DFT results

HSE06@PBE run on Ba2PCl (R-3m, no. 166) finished: theoretical minimum direct energy gap = 1.822 eV
r²SCAN run on zinc-blende GaN (F-43m), at 8 GPa finished: theoretical minimum direct energy gap = 2.373 eV; vs experimental value: GaN (F-43m) at ambient pressure: band gap = 3.28 eV
HSE06 run on InGaAl3N5 (R3m, no. 160), +3% biaxial strain parallel to (0001), zero out-of-plane strain finished: theoretical minimum direct energy gap = 2.393 eV
LDA run on KLiBe2As2 (P-3m1, no. 164), same cell size and shape as KLiBe2P2 finished: theoretical minimum direct energy gap = 1.218 eV
v2-sregTM run on rubidium hexachlorozirconate (Rb2ZrCl6) (R-3, no. 148) finished: theoretical minimum direct energy gap = 3.696 eV
PBEsol run on Ag2CdSiSe4 (I-42m, no. 121), +1% [001] uniaxial strain, lateral dimensions fixed finished: theoretical minimum direct energy gap = 0.315 eV
B1WC run on Sn2HfSiO8 (Cmmm, no. 65) finished: theoretical minimum direct energy gap = 3.804 eV
HSE06 run on BaHBrCl (Pm, no. 6), at 4 gigapascals finished: theoretical minimum direct energy gap = 6.431 eV
HISS run on zinc molybdate (ZnMoO4) (P21/c, no. 14), under biaxial strain of -1.5% in the (001) plane finished: theoretical minimum direct energy gap = 6.531 eV; vs experimental value: unstrained ZnMoO4 (wolframite, P2/c): band gap = 3.22 eV
HSE03 run on Ga3In2P4Sb (Cm, no. 8) finished: theoretical minimum direct energy gap = 1.196 eV, directionally averaged hole effective mass (harmonic mean) = 0.173 m_e
HSE06 run on AgTlSe (Pnma, no. 62), under biaxial strain of -2.4% in the (010) plane finished: theoretical minimum direct energy gap = 1.156 eV, strain energy per atom = 4.224 meV atom⁻¹, average in-plane stress (tensile positive) = -1.161 GPa
HISS run on Cu2InGaSe3S (P1) finished: theoretical minimum direct energy gap = 1.839 eV, directionally averaged hole effective mass (harmonic mean) = 0.403 m_e, Hill-averaged shear modulus G_H = 30.10 GPa, E_Hill = 78.67 GPa, Hill-averaged Poisson ratio = 0.307, polycrystalline P-wave velocity = 4.470 km/s